Within r2SCAN+D4, Cd₂SeS (P3m1) is found to have a mean atomic volume of 26.8 A^3/atom. Within DFT (r2SCAN), HfPt₄ (P4/mmm) is found to have a mean atomic volume of 15.9 A^3/atom. Y11Al20CrO48 (F222) was studied in DFT (r2SCAN), where its mean atomic volume equals 10.7 A^3/atom. Within r2SCAN+rVV10, Y₅Hf₃N₈ (R3̄m) is found to have a mean atomic volume of 13.2 A^3/atom. TlCa₂Cl₅ (P2₁/c) was studied in optB88-vdW, where its mean atomic volume equals 25.1 A^3/atom. NaCuZrSe₃ (Cmcm) was studied in DFT (r2SCAN), where its mean atomic volume equals 22.1 A^3/atom. Within DFT (r2SCAN), TaPd₅Be₄ (P4/mmm) is found to have a mean atomic volume of 12.1 A^3/atom. SrAl₂Ge₂ (P3̄m1) was studied in r2SCAN+rVV10, where its mean atomic volume equals 22.9 A^3/atom. BiCoO3 (Pnma) was studied in r2SCAN+rVV10, where its mean atomic volume equals 10.8 A^3/atom. Ba₆Bi₃O₂ (I4/mmm) was studied in r2SCAN+rVV10, where its mean atomic volume equals 36.3 A^3/atom. Within DFT (r2SCAN), Na₄BaGe₂Si₁₀B₂O₃₀ (P1̄) is found to have a mean atomic volume of 11.8 A^3/atom. Measurements on KZnAs (P63/mmc) find a volume of 26.43 Å³/atom (diffraction). Within r2SCAN+rVV10, KZnAs (P6₃/mmc) is found to have a mean atomic volume of 25.7 A^3/atom.